Computed values

r2SCAN+U+rVV10 run on Magnéli phase V7O13 finished: G = 100 GPa, modulus of elasticity in tension = 260 GPa
r2SCAN run on Ta4Nb5 [I4/mmm] finished: G = 47 GPa, modulus of elasticity in tension = 129 GPa
r2SCAN run on cubic ordered CdSe0.875S0.125 [F-43m, no. 216] finished: G = 15 GPa, modulus of elasticity in tension = 42 GPa
r2SCAN run on orthorhombic Cu4Au3Al [Immm, no. 71] finished: G = 44 GPa, modulus of elasticity in tension = 120 GPa
r2SCAN run on Ti2ReRu [P4/mmm] finished: G = 93 GPa, modulus of elasticity in tension = 247 GPa
r2SCAN run on Pt2Cu [P-3m1] finished: G = 75 GPa, modulus of elasticity in tension = 204 GPa
r2SCAN run on tetragonal Y4ThPd15 [P4/mmm, no. 123] finished: G = 61 GPa, modulus of elasticity in tension = 160 GPa
r2SCAN+rVV10 run on Pb2InI5 [I4/mcm] finished: G = 10 GPa, modulus of elasticity in tension = 26 GPa
r2SCAN run on rhombohedral ferrous orthosilicate [R3m, no. 160] finished: G = 78 GPa, modulus of elasticity in tension = 209 GPa; vs experiment: Fe2SiO4 (Pnma): shear modulus = 50.7 GPa (295 K, Voigt-Reuss-Hill average of measured elastic constants), Young's modulus = 141 GPa (296 K, from the bulk modulus and Poisson's ratio measured by Chung)
r2SCAN run on monoclinic Ag2Ga2Se3S [C2, no. 5] finished: G = 18 GPa, modulus of elasticity in tension = 48 GPa
LDA run on D022 TaPd3 [I4/mmm] finished: G = 106 GPa, modulus of elasticity in tension = 280 GPa
r2SCAN+rVV10 run on rhombohedral CsSbO3 [R-3, no. 148] finished: G = 28 GPa, modulus of elasticity in tension = 71 GPa